InGa2P3 in P3m1 was studied in PBE+D3, where its theoretical minimum direct band gap equals 0.804 eV. Fe1 Sb5 Ti10 in I422, #97 was studied in PBE, where its volume equals 18 Å3/atom. When unstrained Al7 Au3 Lu1 (R-3c) is measured, a = 7.991, c = 20.913 Å (diffraction). Within r²SCAN, Al7 Au3 Lu1 in R$\bar{3}$c, #167 (+1% uniaxial strain along [11-20]) is found to have an a-axis lattice constant of 8.013 Å, a unit cell dimension c of 20.86 Å, a theoretical density of 8.148 g/cm³, a ⟨d$_{NN}$⟩ of 2.629 Å, a minimum first-shell distance around Lu of 3.213 Å and a largest Lu–ligand distance in the first coordination shell of 3.372 Å. Within revPBE, a two-dimensional (2D) nanosheet of S1 Se1 Ti1 (on the lattice of ReSSe) (remark: doubtful) is found to have an electron work function of 5.3 eV.